Calculated properties

- Sr2YTaO6 in Fm-3m: r²SCANh theoretical minimum direct band gap 4.91 eV, density ρ 6.22 g/cm3, energy relative to the most stable decomposition products 67 meV/atom; vs expt.: Sr2YTaO6 (P21/c): optical gap 4.7 eV (at room temperature, from the onset of optical absorption)
- monoclinic LiYO2 in P2_1/c: HSE06 hybrid DFT theoretical minimum direct band gap 5.80 eV
- FeSbS in P2_1/c: HSE06 hybrid DFT theoretical minimum direct band gap 1.67 eV
- CsLiIn in I-42m: HSE06 hybrid DFT theoretical minimum direct band gap 0.90 eV
- RbMn2AlO6 in Cm: HSE06 hybrid DFT theoretical minimum direct band gap 4.23 eV
- HgTe in Pnma: HSE06 hybrid DFT theoretical minimum direct band gap 1.40 eV; vs expt.: HgTe (F-43m): band gap 0.0 eV (300 K)
- LuAuSe2 in P21/c: HSE06 hybrid DFT theoretical minimum direct band gap 2.30 eV
- ZnTiN2 in I4_1/amd: HSE06 hybrid DFT theoretical minimum direct band gap 1.52 eV
- CsTiF4 in P4/mmm: r2SCAN meta-GGA theoretical minimum direct band gap 1.02 eV
- Mn2ZnAs2 in Cm: HSE06 hybrid DFT theoretical minimum direct band gap 1.11 eV
- natrite (Na2CO3): HSE06 hybrid DFT theoretical minimum direct band gap 6.06 eV
- Al2V3Mo7O18 in P1: HSE06 hybrid DFT theoretical minimum direct band gap 2.12 eV, density ρ 6.18 g/cm3
- RaBaSiS4 in Pnma: r²SCAN+rVV10 theoretical minimum direct band gap 3.64 eV
- LiCu4FeO8 in R3m: r2SCAN meta-GGA theoretical minimum direct band gap 0.24 eV
- LiAl(CO3)2 in P-31c: r2SCAN meta-GGA theoretical minimum direct band gap 5.69 eV
- Ba2MgCl6 in I4/m: HSE06 hybrid DFT theoretical minimum direct band gap 5.71 eV
- FeIrSeCl5 in P-1: r²SCAN+U+rVV10 theoretical minimum direct band gap 0.67 eV
- Rb2WSe4 in Pnma: HSE06 hybrid DFT theoretical minimum direct band gap 2.00 eV, theoretical fundamental gap including spin–orbit effects 1.98 eV
- tetragonal Sr2MgMoO6: r²SCAN+rVV10 theoretical minimum direct band gap 2.59 eV; vs expt.: band gap 2.7 eV (powder, diffuse reflectance)
- LiTaO2 in P6_3/mmc: HSE06 hybrid DFT theoretical minimum direct band gap 2.71 eV
- NaTaWH6 in F-43m: HSE06 hybrid DFT theoretical minimum direct band gap 1.86 eV
- AgBiS2 in R-3m: HSE06 hybrid DFT theoretical minimum direct band gap 1.86 eV
- HfAuAl in F-43m: HSE06 hybrid DFT theoretical minimum direct band gap 1.13 eV
- YAsTe in Pnma: HSE06 hybrid DFT theoretical minimum direct band gap 0.59 eV